First-principles data

HSE06 gives MoV2N [P4/nmm] a formation energy of -0.40 eV per atom. r2SCAN gives CoIrScSi [F-43m] a formation energy of -0.74 eV per atom. LDA predicts that O4PbPt [I4_1md] (remark: doubtful: it includes the strain energy of another functional's geometry) has a formation energy of -0.99 eV per atom. PBEsol gives Br3InMg [Pnma] a formation energy of -1.28 eV per atom. SOGGA11 gives Hf3N6NbZr2 [P3m1] a formation energy of -1.69 eV per atom. PET-MAD-S 1.6 (machine-learned potential) gives Li2Se3Sn2 [C2/m] a formation energy of -0.83 eV per atom. r2SCAN gives β-CCuNS [R3m] a formation energy of 0.08 eV per atom. r2SCAN gives In2N4SnZn [Pm] a formation energy of -0.05 eV per atom. MS-PBEl predicts that CsRbIrCl4Br2 [I-4m2] (remark: doubtful: it includes the strain energy of another functional's geometry) has a formation energy of -1.07 eV per atom. HSE06 predicts that AlCr4Mo [F-43m] has a formation energy of 0.66 eV per atom. PBEsol predicts that Ba2Zn7Cd [P-4m2] has a formation energy of -0.16 eV per atom. PET-OMat-S (machine-learned potential) predicts that InGa6P4Sb3 [Cm] has a formation energy of -0.22 eV per atom. PET-OMAD-S (machine-learned potential) gives HfW4Se5Te5 [P3m1] (remark: doubtful: it includes the strain energy of another functional's geometry) a formation energy of -0.22 eV per atom. MS2 predicts that K2S5 [C2/m] (remark: doubtful: it includes the strain energy of another functional's geometry) has a formation energy of -0.57 eV per atom. Measurements on K2S5 (P212121) find a formation enthalpy of -469 kJ/mol (powder, 298.15 K, National Bureau of Standards selected value from evaluated thermochemical measurements). r2SCAN gives Al2Co3Cu3Ni2 [Pm] a formation energy of 0.05 eV per atom. r²SCAN+rVV10 predicts that AlGa3NP3 [Pmm2] (remark: doubtful: it includes the strain energy of another functional's geometry) has a formation energy of -0.54 eV per atom. PBEsol predicts that Mg3O6Y2 [R3m] has a formation energy of -3.02 eV per atom. rVV10 gives Mg2RuFeO6 [R3] (R3 order with 23% unlike pairs) (remark: doubtful: it includes the strain energy of another functional's geometry) a formation energy of -1.87 eV per atom. HSE06 gives MgCdBe2S4 [P3m1] a formation energy of -1.02 eV per atom. PET-MAD-S 1.6 (machine-learned potential) gives Hf3N4 [C2/m] a formation energy of -1.93 eV per atom. rVV10 gives S4Te2Ti3 [C2/m] a formation energy of -1.16 eV per atom. RPA@r²SCAN predicts that ClFH8P2 [F-43m] has a formation energy of -0.31 eV per atom. r2SCAN gives AgGa6Sn [P4/mmm] a formation energy of 0.16 eV per atom. r²SCAN+D4 gives S2Si [Pa-3] a formation energy of -0.30 eV per atom. In experiments on S2Si (Ibam), the formation enthalpy is -250.6 kJ/mol (298 K).